Calculated properties

Q: What does DFT-r2SCAN give for a 2D sheet of AsP5 (remark: doubtful)?
A: The ionization energy is 5.3 eV.

Q: What does MS2 give for the (100) surface plane of Li2BaAs2 (lithium barium arsenide) [I4/mmm] (t_film = 13.5 Å)?
A: The ionization energy is 2.9 eV.

Task: estimate the DFT-HSE06 result for the (100) surface plane of ZrSnO4 (zirconium tin oxide) [I-4m2] (t_film = 9.9 Å).
Answer: ionization energy 7.5 eV

Task: estimate the N12-SX result for the (100) surface plane of Ba-Ca-Pb compound BaCaPb [P4/nmm] (t_film = 10.5 Å).
Answer: ionization energy 2.4 eV

Task: estimate the DFT-r2SCAN result for a BaBiS2F(100) slab [P4/nmm] (t_film = 10.3 Å).
Answer: ionization energy 4.5 eV

Q: What does TPSS give for a GaAl4P4As(100) slab [Imm2] (t_film = 7.8 Å)?
A: The ionization energy is 5.7 eV.

Task: estimate the DFT-HSE06 result for the (10-10) surface plane of LiIrF6 (lithium iridium fluoride) [R-3] (t_film = 4.5 Å).
Answer: ionization energy 9.1 eV

Q: What does SCAN give for the (010) surface of InAl4As3Sb2 [Cm] (8.4 Å film)?
A: The ionization energy is 5.3 eV.

Q: What does DFT-HSE06 give for the (100) surface plane of AlHfNbO6 (aluminum hafnium niobium oxide) [P42nm] (t_film = 9.3 Å)?
A: The ionization energy is 8.7 eV.

Task: estimate the r2SCAN+D3(BJ) result for the (100) surface of K2CaSn2S4 [C2/m] (19.5 Å film).
Answer: ionization energy 4.2 eV

Task: estimate the DFT-HSE06 result for the (010) surface plane of IrSb2 (iridium antimonide) [P21/c] (t_film = 6.6 Å).
Answer: ionization energy 4.8 eV

Task: estimate the BLYP result for the (110) surface of PbCO2Cl [C2/m] (16.6 Å film).
Answer: ionization energy 6.4 eV

Task: estimate the HISS result for a F dopant on an O site (F(O)) in a sheet of H2P2ZrO6 (sublattice concentration 1/18) (remark: doubtful).
Answer: ionization energy 2.5 eV

Task: estimate the DFT-r2SCAN result for the (110) surface plane of CaAgF4 (calcium silver fluoride) [I41/a] (t_film = 8.1 Å).
Answer: ionization energy 7.7 eV

Task: estimate the PBEsol+U+SOC result for the (001) surface of LaFeF6 [Fm-3m] (4.3 Å film).
Answer: ionization energy 7.2 eV

Task: estimate the DFT-HSE06 result for the (11-20) surface of Mg2SeTe [R-3m] (10.0 Å film).
Answer: ionization energy 5.1 eV

Task: estimate the r2SCAN+D3(BJ) result for a 2D sheet of HfSSe [C2/c] (1 ML).
Answer: ionization energy 6.2 eV

Q: What does sX-LDA give for a 2D sheet of Mo2Te2SeS (remark: doubtful)?
A: The ionization energy is 5.6 eV.

Q: What does DFT-HSE06 give for the (110) surface plane of Fr2TlRhF6 (francium thallium rhodium fluoride) [Fm-3m] (t_film = 6.5 Å)?
A: The ionization energy is 5.9 eV.

Q: What does r2SCAN+D3(BJ) give for a sheet of ZrSe2 [P63mc] (3 layers) (remark: doubtful)?
A: The ionization energy is 6.0 eV.
When ZrSe2 (P-3m1) is measured, the ionisation energy is 6.12 eV (single crystal, (001) face, photoemission).

Q: What does DFT-r2SCAN give for a sheet of SiS?
A: The ionization energy is 5.2 eV.

Q: What does DFT-PBEsol give for the (11-20) surface of PbRuTeO6 [P312] (5.3 Å film)?
A: The ionization energy is 5.7 eV.

Task: estimate the DFT (LDA) result for a sheet of ZrP2O6F2 [P-3m1] (2 layers).
Answer: ionization energy 8.2 eV

Task: estimate the DFT-PBEsol result for the (001) surface plane of Ba2NbN3 (barium niobium nitride) [C2/c] (t_film = 13.1 Å).
Answer: ionization energy 3.7 eV

Task: estimate the DFT-HSE06 result for an IrSbS(010) slab [Pca21] (t_film = 12.0 Å).
Answer: ionization energy 5.2 eV

Task: estimate the HSE12s result for the (010) surface of RaAg2SnS4 [I222] (14.5 Å film).
Answer: ionization energy 6.1 eV

Q: What does DFT-HSE06 give for a 2D sheet of MnNi2S6 (manganese nickel sulfide) [C2/m] (number of layers: 2)?
A: The ionization energy is 6.0 eV.

Task: estimate the N12 result for an InAl3PAs3(11-20) slab [P3m1] (t_film = 4.0 Å).
Answer: ionization energy 5.4 eV

Task: estimate the HSE03 result for the (100) surface plane of TlIn4I5 (thallium indium iodide) [Immm] (t_film = 4.8 Å).
Answer: ionization energy 5.6 eV

Q: What does DFT-r2SCAN give for the (001) surface of scheelite LuNbO4 [I41/a] (5.4 Å film)?
A: The ionization energy is 7.7 eV.

Task: estimate the EV93 result for the (11-20) surface plane of Sc2Te3 (scandium telluride) [R-3] (t_film = 7.0 Å).
Answer: ionization energy 5.3 eV

Q: What does DFT-HSE06 give for the (100) surface of RbTl2F7 [Cmmm] (13.8 Å film)?
A: The ionization energy is 9.8 eV.